r2SCAN predicts that Nb1 Se4 Ti1 (Pmn2$_{1}$) has an average volume per atom of 22.2 Å³/atom.

PBEsol predicts that Li3Mg5 (P3m1) has an average volume per atom of 21.4 Å³/atom.

PBE gives Al2 Pt1 Ti1 (Fm$\bar{3}$m) (uniaxial strain ε = +1% along [110]) an average volume per atom of 15.3 Å³/atom.

PET-MAD-S 1.6+D3(BJ) (machine-learned potential) gives GeSiO4 (Cmmm) (-1.5% uniaxial strain along [100]) an average volume per atom of 8.4 Å³/atom.

SCAN predicts that Li2LaIn (Fm-3m) has an average volume per atom of 22.3 Å³/atom.

r2SCAN predicts that Al6N5P (P3m1) (-1% biaxial strain in the (0001) plane) has an average volume per atom of 11.6 Å³/atom.

Experimentally, unstrained O5 Ta2 (Pmmm) has a volume of 12.73 Å³/atom (diffraction). PET-OMAD-S (machine-learned potential) predicts that O5 Ta2 (Cmmm) (uniaxial strain ε = +1.5% along [100]) has an average volume per atom of 13.9 Å³/atom.

PBEsol gives Hf1 O4 V1 (Pc) (+2% equibiaxial strain in (001)) an average volume per atom of 10.6 Å³/atom.

PBE+U+SOC gives Br1 Cu1 I1 Li1 (P3m1) an average volume per atom of 27.8 Å³/atom.

In the lab, Te (P3121) shows a volume of 33.99 Å³/atom (diffraction). LDA gives trigonal Te (P3121) an average volume per atom of 31.4 Å³/atom.

When WO3 (P4/ncc) is measured, the volume is 13.74 Å³/atom (diffraction). PBE gives tetragonal WO3 (P4/ncc) an average volume per atom of 14.2 Å³/atom.

SevenNet-l3i5 (machine-learned potential) gives C4 Hf3 N1 Zr2 (R3m) an average volume per atom of 12.7 Å³/atom.

PET-OMAD-S (machine-learned potential) predicts that C7 Ta6 Zr1 (R$\bar{3}$m) (uniaxial strain ε = -2% along [0001]) has an average volume per atom of 11.1 Å³/atom.

In the lab, unstrained Hg2GeSe4 (I-4) shows a volume of 25.93 Å³/atom (diffraction). PBEsol predicts that Hg2GeSe4 (I-4) (+1.5% biaxial strain in the (100) plane) has an average volume per atom of 26.4 Å³/atom.

Measurements on Fe1 O6 Sr2 Ta1 (P21/c) find a volume of 12.57 Å³/atom (diffraction). PBEsol gives Fe1 O6 Sr2 Ta1 (P4/mmm) an average volume per atom of 12.3 Å³/atom.

LAK gives Hg2 S1 Se1 (P3m1) (-3.6% equibiaxial strain in (0001)) an average volume per atom of 28.3 Å³/atom.

revPBE gives wurtzite GaSb (P6$_{3}$mc) an average volume per atom of 31.3 Å³/atom.

PBEsol gives CaPb2Zr3O9 (Amm2) (-1% uniaxial strain along [010]) an average volume per atom of 14.3 Å³/atom.

Experiment gives Ni1 O1 (Fm-3m) a volume of 9.11 Å³/atom (diffraction). PBEsol gives Ni1 O1 (P4$_{2}$/mmc) an average volume per atom of 9.6 Å³/atom.

PBEsol gives PdNi3Si4 (Pm) (+3.6% uniaxial strain along [001]) an average volume per atom of 12.7 Å³/atom.

r2SCAN+D3(BJ)-ATM gives Cu2In2SeS3 (C2) an average volume per atom of 21.7 Å³/atom.

In experiments on K1 La1 Te2 (R-3m), the volume is 38.36 Å³/atom (diffraction). PBE gives K1 La1 Te2 (R$\bar{3}$m) an average volume per atom of 39.7 Å³/atom.

Experiment gives SiC (R3m) a volume of 10.36 Å³/atom (diffraction). rev-vdW-DF2 gives B1 SiC an average volume per atom of 8.3 Å³/atom.

When ZnO (P63mc) is measured, the volume is 11.90 Å³/atom (293 K, diffraction). BLYP gives BCT-ZnO an average volume per atom of 13.3 Å³/atom.

As measured, unstrained Tm (P63/mmc) has a volume of 30.27 Å³/atom (diffraction). CHGNet 0.3.0 (machine-learned potential) predicts that hcp Tm (-1.5% equibiaxial strain in (0001)) has an average volume per atom of 29.8 Å³/atom.

PBE gives O6 Pb2 Ti1 Zr1 (P4mm) an average volume per atom of 14.1 Å³/atom.

GFN1-xTB (tight binding) gives Hf1 Se8 Zr3 (P$\bar{3}$m1) (+0.8% equibiaxial strain in (0001)) (remark: doubtful: it relaxed to a cell whose proportions differ from the given one's by over 8%) an average volume per atom of 25.0 Å³/atom.

Measurements on TiO2 (P21/c) find a volume of 8.68 Å³/atom (diffraction). PBEsol gives baddeleyite-type TiO$_{2}$ (P2$_{1}$/c) an average volume per atom of 9.5 Å³/atom.

PBEsol predicts that Co1 Ni1 Pt2 Si4 (Pm) has an average volume per atom of 13.2 Å³/atom.

PBE predicts that Hg1 P1 Pt5 (P4/mmm) (+3.6% equibiaxial strain in (001)) has an average volume per atom of 16.8 Å³/atom.

PBEsol predicts that LaBiAl2O6 (I-42m) has an average volume per atom of 10.8 Å³/atom.

Experiment gives unstrained TiN (Fm-3m) a volume of 9.51 Å³/atom (diffraction). PET-OMAD-S (machine-learned potential) gives rock-salt TiN (uniaxial strain ε = -0.8% along [111]) an average volume per atom of 9.3 Å³/atom.